T′-La2CuO4 in I4/mmm; SCAN; density of states within about 0.2 eV of the Fermi level 0.106 states/eV per atom
CuZnScO3 in P3m1; rev-vdW-DF2; volume 10.9 Å³/atom
TaTi in No. 59, lattice parameters set to TiMo values; HISS+SOC; theoretical band gap 0.00 eV
Ru$_5$WSi$_4$ in No. 123; DFT-PBEsol; volume 12.7 Å³/atom
WNbCN in No. 156, under 12 GPa; DFT-r2SCAN; density of states within about 0.2 eV of the Fermi level 0.425 states/eV per atom
Ra2Sr2SiGe in P-4m2; DFT-HSE06; theoretical band gap 0.35 eV
CoAuAgSn2 in P3m1, no spin; DFT-PBEsol; volume 18.6 Å³/atom
BaGeAs$_2$O$_8$ in No. 12, ε$_{biax}$ = -1.6% in the (001) plane; DFT-PBEsol; volume 13.7 Å³/atom
Se$_2$S in No. 4, under 2 GPa; r²SCAN+D3(BJ); hole mass (harmonic mean over directions) 0.794 m_e
SnNa$_2$I$_4$ in No. 65; DFT-PBEsol (remark: without LO-TO splitting); top optical phonon 164 cm-1
ReCoIn in I4mm; DFT (LDA); density of states within about 0.2 eV of the Fermi level 1.129 states/eV per atom; mean Fermi velocity 2.311 10⁵ m/s; shear modulus (Hill average) 71.73 GPa; Young's modulus (Hill average) 193.2 GPa; elastic constant C11 323.4 GPa; elastic constant C12 159.0 GPa
Ag$_2$EuSi$_2$ in No. 139; OFR2; density of states within about 0.2 eV of the Fermi level 1.293 states/eV per atom; spin polarisation near the Fermi level 78.71 %; largest spin moment on one atom 6.266 μB
Mo$_5$Ta$_2$ in No. 166; PET-OMat-S (machine-learned potential) (remark: without LO-TO splitting); top optical phonon 241 cm-1
AlB5N3P3 in Amm2; rev-vdW-DF2 (remark: doubtful); density of states within about 0.4 eV of the Fermi level 0.184 states/eV per atom
Heusler AlCo$_2$Nb in No. 225, under 4 GPa; DFT-r2SCAN; density of states within about 0.2 eV of the Fermi level 0.211 states/eV per atom; mean Fermi velocity 4.624 10⁵ m/s; spin polarisation near the Fermi level 99.97 %; largest spin moment on one atom 1.173 μB; vs lab value: AlCo2Nb (Fm-3m) at ambient pressure: ordered moment 0.67 μB (for Co)
ordered Cd$_{0.75}$Mg$_{0.125}$Zn$_{0.125}$S$_{0.75}$Se$_{0.25}$ in No. 42; DFT-r2SCAN; theoretical band gap 1.61 eV
GeSc$_2$Te$_4$ in No. 82; DFT-r2SCAN; mean electron mass 0.77 m_e
NiCo$_5$Ge$_4$ in No. 6; DFT-HSE06; theoretical band gap 0.00 eV
AlPt$_8$ in No. 139; vdW-DF-C09; volume 14.9 Å³/atom
InHf$_8$ in No. 139; DFT-PBEsol; volume 21.5 Å³/atom
ordered Cr$_3$Sn$_{0.5}$Si$_{0.5}$ in No. 148; HSEsol; density of states within about 0.4 eV of the Fermi level 0.616 states/eV per atom
PbBaTe$_2$ in No. 123; DFT (LDA); theoretical band gap 0.95 eV
ordered LaTe$_{0.5}$S$_{0.5}$ in No. 166; PET-OMat-S (machine-learned potential); lowest optical phonon at the zone centre (negative if imaginary) 100.6 cm⁻¹
InAl3PAs3 in Pmm2; BEEF-vdW; theoretical band gap 1.23 eV
ScVTa2O8 in P2; DFT-r2SCAN; mean distance from the V site to its 6 nearest neighbours 2.035 Å
alpha-Ta$_2$C in No. 164; DFT-r2SCAN; lattice constant a 3.114 Å; lattice constant c 4.945 Å; density 14.95 g/cm³; mean distance to the nearest neighbour 2.192 Å; shortest distance from Ta to its first shell of neighbours 2.192 Å; longest distance from Ta to its first shell of neighbours 2.192 Å; vs lab value: a = 3.104, c = 4.941 Å (Mo2C type, pseudohexagonal), density 15.1 g/cm³ (298 K)
Nb5Ni2 in I4/mmm, at 16 GPa; PET-MAD-S 1.6 (machine-learned potential); volume 14.6 Å³/atom
SnSc$_4$SbTe$_2$ in No. 10; DFT-HSE06; theoretical band gap 0.00 eV
Ga$_6$AuCa in No. 123, (001)-plane biaxial strain: +3%, cell clamped out of plane; DFT-r2SCAN; energy relative to the unstrained cell 12.60 meV/atom; mean in-plane stress, positive in tension 3.512 GPa
HfMnCoPt in Pmmm; DFT-PBEsol; lattice constant a 3.660 Å; lattice constant b 3.868 Å; lattice constant c 4.045 Å; density 14.13 g/cm³; mean distance to the nearest neighbour 2.662 Å; shortest distance from Mn to its first shell of neighbours 2.662 Å
TaHf$_3$P$_4$ in No. 156; PET-OMAD-S (machine-learned potential); volume 17.1 Å³/atom
InZnPS in No. 160; MACE-MPA-0+D3(BJ) (machine-learned potential); energy of formation -0.47 eV/atom